DFT results

Cd7NaO8 in P4/mmm, two solute atoms far from each other by HSE => density of states within about 0.4 eV of the Fermi level 0.430 states/eV per atom
ordered LaAs0.5Sb0.5 in R-3m by N12-SX (remark: doubtful: the average over energy may be far from the value at the Fermi level itself, and can even change the other way) => density of states within about 0.4 eV of the Fermi level 0.103 states/eV per atom
NbS3Te3W2 in Cm by rev-vdW-DF2 => density of states within about 0.2 eV of the Fermi level 0.395 states/eV per atom
MoS8VW2 in Imm2, As substituting for S (As_S) (site 3 of 4), on 1 of 16 sublattice sites by HSE06+D3(BJ) (remark: doubtful: the cells may differ in a second way, such as a distortion that only some of them made, so their differences needn't come from the stated change) => density of states within about 0.4 eV of the Fermi level 0.250 states/eV per atom
Ba3NiN2O in P4/mmm, P substituting for O, 1 in 4 by r2SCAN+rVV10 => substitution energy 4.57 eV
S8TaW3 in Imm2 by rMS-RPBEl => density of states within about 0.4 eV of the Fermi level 0.235 states/eV per atom
BCMo2Ta in Pmc21 by r²SCAN => mean distance from C to its nearest neighbour 2.296 Å
ordered GaP0.75As0.25 in R3m, neutral Ga-site vacancy (VGa) (site 5 of 8), relative to the pure elements, supercell of 48 atoms by GGA-PBEsol (remark: doubtful) => formation energy 4.27 eV
Mn2SiW in Cmmm by r²SCAN => bulk modulus 291 GPa
IrNi5 in Cm by GGA-PBEsol => net magnetic moment 0.58 μB/atom
A15 Nb3Ge in Pm-3n, Pt substituting for Ge, 1 in 8 by AM05 => density of states within about 0.4 eV of the Fermi level 1.024 states/eV per atom
Ba3O13V4 in C2/c, H substituting for O (H_O) (site 1 of 7), on 1 of 26 sublattice sites by HSE => calculated widest gap near the Fermi level 2.475 eV, calculated gap between filled and empty levels 2.018 eV, net spin moment of the cell 1 μB, largest spin moment on one atom 0.387 μB
Mg2Nb2O7 in P-1, neutral Nb interstitial (Nb_i), simulation box of 44 atoms by mBEEF => net spin moment of the cell 1 μB, largest spin moment on one atom 0.639 μB
NbNi5 in F-43m, neutral Nb vacancy, 24-atom cell, Nb-rich by MACE-MPA-0 (machine-learned potential) => formation energy 4.23 eV
SnSi4 in I-4m2, Co substituting for Si (site 3 of 5), 6.25% Co by r²SCAN => lattice constant a 3.981 Å, lattice constant c 28.06 Å, mean distance from the doped site to its 4 nearest neighbours 2.338 Å, change in volume per atom -2.079 %
C3Hf2NbW in P-1 by r²SCAN => density of states within about 0.4 eV of the Fermi level 0.337 states/eV per atom, energy of mixing from Hf2W2C3 and Hf2Nb2C3 in the C2/m structure -3.420 meV/atom
Mo3Rh5 in Amm2 by r²SCAN => lattice constant a 4.371 Å, lattice constant b 5.453 Å, lattice constant c 9.561 Å
PdRh2 in I4/mmm by HSE => density of states within about 0.2 eV of the Fermi level 1.185 states/eV per atom, mean Fermi velocity 4.424 10⁵ m/s
Zr2TiCu in P4/mmm by MS-PBEl => density of states within about 0.2 eV of the Fermi level 0.760 states/eV per atom, mean Fermi velocity 2.851 10⁵ m/s
magnesium oxide (MgO) in P3m1, H substituting for O (HO) (site 4 of 6), on 1 of 24 sublattice sites by HSE (remark: doubtful: the k-mesh, or the interpolation on it, may be too coarse) => calculated widest gap near the Fermi level 5.135 eV; vs experiment: undoped MgO (Fm-3m): band gap 7.77 eV (reflectance)
Al4InPSb4 (100) in I-4, d_slab = 9.6 Å by HSE => ionization energy 5.21 eV
AgGa5Mg4 in P4/mmm by HSE (remark: doubtful) => density of states within about 0.2 eV of the Fermi level 0.270 states/eV per atom
Fe2HfO6Pb (010) in Pmn21, d_slab = 11.1 Å by GGA-PBEsol (remark: not the ground state; doubtful) => surface energy 0.48 J/m2
CaH2O2-II, neutral H-site vacancy (VH) (site 2 of 2), simulation box of 40 atoms by HSE => mean outward shift of the defect site's first shell of neighbours 0.174 Å, largest shift of a host atom 0.181 Å